Simulation summary

Q: What does PET-OMat-S (machine-learned potential) give for CdMnTe₂ in #122 (at a pressure of 1.5 GPa)?
A: The cell volume per atom is 33 Å3/atom.

In the lab, unstrained WP2 (C2/m) shows a volume of 14.60 Å³/atom (diffraction).
Task: estimate the PBEsol result for WP2 in C2/m (-2% biaxial strain in the (100) plane).
Answer: cell volume per atom 14 Å3/atom

Task: estimate the PBE result for Co₃NiSi₈ in #65.
Answer: cell volume per atom 13 Å3/atom

Q: What does PET-OMAD-S (machine-learned potential) give for As₄BGa₂In in #6?
A: The cell volume per atom is 21 Å3/atom.

In the lab, Cu (Fm-3m) shows a volume of 11.58 Å³/atom (diffraction).
Q: What does PBE give for Cu in Fm-3m?
A: The cell volume per atom is 12 Å3/atom.

Q: What does r²SCAN give for AsIn₂N in #160 (-2% biaxial strain parallel to (0001))?
A: The cell volume per atom is 21 Å3/atom.

Q: What does PET-OMAD-S+D3(BJ) (machine-learned potential) give for MgIn2GeO6 in P-6m2 (at 6 GPa)?
A: The cell volume per atom is 11 Å3/atom.

Task: estimate the SevenNet-0 (machine-learned potential) result for ordered InAl₀.₅Ga₀.₅O₃ in #146.
Answer: cell volume per atom 11 Å3/atom

Task: estimate the PET-OMAD-S (machine-learned potential) result for LaSiGeTaO8 in I-4m2 (-0.75% biaxial strain in the (100) plane).
Answer: cell volume per atom 12 Å3/atom

Experiment gives PtAs2 (Pa-3) a volume of 17.70 Å³/atom (diffraction).
Task: estimate the r²SCAN result for sperrylite (platinum diarsenide).
Answer: cell volume per atom 18 Å3/atom

Q: What does SevenNet-l3i5 (machine-learned potential) give for ordered Al₀.₅In₀.₅N in #166?
A: The cell volume per atom is 11 Å3/atom.

Q: What does PBEsol give for delafossite CoO₂Pt (+3% uniaxial strain parallel to [0001])?
A: The cell volume per atom is 10 Å3/atom.

Experiment gives unstrained LaAgOS (P4/nmm) a volume of 18.74 Å³/atom (diffraction).
Q: What does PET-OMAD-S (machine-learned potential) give for LaAgOS in P3m1 (+3.6% uniaxial strain along [1-100])?
A: The cell volume per atom is 21 Å3/atom.

Task: estimate the optB88-vdW result for ReS₅Se₃W₃ in #156.
Answer: cell volume per atom 19 Å3/atom

As measured, unstrained TiN (Fm-3m) has a volume of 9.49 Å³/atom (diffraction).
Q: What does PBEsol give for rock-salt TiN in Fm-3m (+0.5% uniaxial strain along [110])?
A: The cell volume per atom is 9 Å3/atom.

Task: estimate the PBE+U result for CdF₁₂Mn₃Rb₄ in #65.
Answer: cell volume per atom 17 Å3/atom

Task: estimate the r²SCAN result for ordered Cd₀.₅Zn₀.₅O in #8 (initial space group Cm, form 1).
Answer: cell volume per atom 14 Å3/atom

Task: estimate the LDA result for CuSn2Zn3O6 in Pmm2 (at 6 GPa).
Answer: cell volume per atom 12 Å3/atom

Q: What does PBE give for ordered Ti₀.₂₅Zr₀.₇₅O₂ in #38?
A: The cell volume per atom is 11 Å3/atom.

Task: estimate the PET-MAD-S 1.6 (machine-learned potential) result for CdPbSeTe in #160 (-1% biaxial strain parallel to (0001)).
Answer: cell volume per atom 28 Å3/atom

Q: What does PBEsol give for ordered Ge₀.₅Si₀.₅O₂ in #51?
A: The cell volume per atom is 19 Å3/atom.

Q: What does PET-OMat-S+D3(BJ) (machine-learned potential) give for Cl₈ScTa in #3 (+1% biaxial strain parallel to (001))?
A: The cell volume per atom is 27 Å3/atom.

Task: estimate the LDA result for MgHgS2 in R3m.
Answer: cell volume per atom 23 Å3/atom

Q: What does SevenNet-l3i5 (machine-learned potential) give for C₅Ta₄ in #87?
A: The cell volume per atom is 12 Å3/atom.

Task: estimate the EAM (force field) result for Cu₇Mo₆ in #166 (+3% biaxial strain parallel to (0001)).
Answer: cell volume per atom 14 Å3/atom

Q: What does PBE give for BiGa₂LaO₆ in #123?
A: The cell volume per atom is 12 Å3/atom.

Q: What does PBEsol give for lithium indate in #65?
A: The cell volume per atom is 13 Å3/atom.

Q: What does LDA give for VFe2Al in Fm-3m (-4.5% uniaxial strain along [001])?
A: The cell volume per atom is 11 Å3/atom.

Task: estimate the PBE result for ordered CdSn₀.₅Ge₀.₅O₃ in #146.
Answer: cell volume per atom 12 Å3/atom

Q: What does r²SCAN give for ordered In₀.₂₅Ga₀.₂₅Al₀.₅P in #156?
A: The cell volume per atom is 22 Å3/atom.

Q: What does r²SCAN give for CrMoN2 in P-3m1 (remark: doubtful)?
A: The cell volume per atom is 9 Å3/atom.

Q: What does PET-OMat-S (machine-learned potential) give for Cd₂S₂SnTe in #44?
A: The cell volume per atom is 25 Å3/atom.